potassium sodium gallium telluride KNaGa₂Te₄ (I422), +2% uniaxial deformation along [110], cell otherwise fixed / MACE-MPA-0 (machine-learned potential) (remark: without LO-TO splitting) / ω_max(Γ) 206 1/cm
WSSe (P3̄m1) / PBE+D3(BJ) (remark: without LO-TO splitting) / ω_max(Γ) 421 1/cm [experiment: WSSe (Janus 2H-type monolayer, P3m1): highest zone-centre phonon 423 cm⁻¹ (monolayer, 10 K, Raman)]
Li2CS3 (P63/mcm) / DFT-PBE (remark: without LO-TO splitting) / ω_max(Γ) 856 1/cm
anti-K2NiF4-type Sr₄Sb₂O, under +6.75% shear between [100] and [001] / DFT-PBEsol (remark: without LO-TO splitting) / ω_max(Γ) 302 1/cm
cadmium mercury telluride Cd₅HgTe₆ (P3m1) / Stillinger-Weber (force field) (remark: without LO-TO splitting) / ω_max(Γ) 203 1/cm
magnesium lanthanum yttrium oxide MgLaYO₄ (I4mm) / MACE-MPA-0 (machine-learned potential) (remark: without LO-TO splitting) / ω_max(Γ) 732 1/cm
nickel germanide Ni₂Ge₃ (P3̄m1) / DFT-PBEsol (remark: without LO-TO splitting) / ω_max(Γ) 209 1/cm
Ta4Al3Ru (Im-3m) / DFT-PBE (remark: without LO-TO splitting) / ω_max(Γ) 309 1/cm
Si2GeO6 (C2), -1.6% biaxial strain in the (010) plane / rigid-ion Morse (force field) (remark: without LO-TO splitting) / ω_max(Γ) 1049 1/cm
V₂WTi intermetallic (Fm3̄m) / DFT-PBEsol (remark: without LO-TO splitting) / ω_max(Γ) 263 1/cm
BaPbAsI (Pmm2) / rev-vdW-DF2 (remark: without LO-TO splitting) / ω_max(Γ) 165 1/cm
yttrium scandium aluminum nitride YScAlN₃ (C2/m) / PET-OMAD-S (machine-learned potential) (remark: without LO-TO splitting) / ω_max(Γ) 760 1/cm
scandium silver tin oxide ScAgSn₂O₆ (I4̄2m) / PET-OMat-S (machine-learned potential) (remark: without LO-TO splitting) / ω_max(Γ) 732 1/cm
niobium titanium silicide NbTi₃Si₄ (Pmmm) / SevenNet-l3i5 (machine-learned potential) (remark: without LO-TO splitting) / ω_max(Γ) 348 1/cm
scandium fluoride ScF₃ (Pm3̄m) / DFT (LDA) (remark: doubtful; without LO-TO splitting) / ω_max(Γ) 495 1/cm [experiment: highest zone-centre phonon 520 cm⁻¹ (powder, infrared absorption band)]
tantalum vanadium nitride TaVN₂ (P6̄m2) / DFT-PBEsol (remark: without LO-TO splitting) / ω_max(Γ) 652 1/cm
WC-type WN, -0.5% equibiaxial strain in (112̄0) / DFT-PBEsol (remark: without LO-TO splitting) / ω_max(Γ) 493 1/cm
lead strontium titanium oxide PbSrTi₂O₆ (P4mm) / SevenNet-0 (machine-learned potential) (remark: without LO-TO splitting) / ω_max(Γ) 770 1/cm
KHF2 (I4/mcm), -0.75% uniaxial strain along [100] / DFT (LDA) (remark: without LO-TO splitting) / ω_max(Γ) 1758 1/cm [experiment: unstrained KHF2 (I4/mcm): highest zone-centre phonon 1450 cm⁻¹ (infrared absorption between 90 and 293 K)]
SnSSe (P63mc) / PBE+D3 (remark: without LO-TO splitting) / ω_max(Γ) 313 1/cm
aluminum tantalum oxide AlTaO₄ (Cmmm) / WC (remark: without LO-TO splitting) / ω_max(Γ) 845 1/cm
scandium indium aluminum oxide Sc₂InAlO₆ (R3) / MACE-MPA-0 (machine-learned potential) (remark: without LO-TO splitting) / ω_max(Γ) 631 1/cm
lanthanum scandium oxide LaScO₃ (P3m1) / MACE-MPA-0 (machine-learned potential) (remark: without LO-TO splitting) / ω_max(Γ) 560 1/cm
In₂NiSn intermetallic (P3m1) / SevenNet-l3i5 (machine-learned potential) (remark: without LO-TO splitting) / ω_max(Γ) 197 1/cm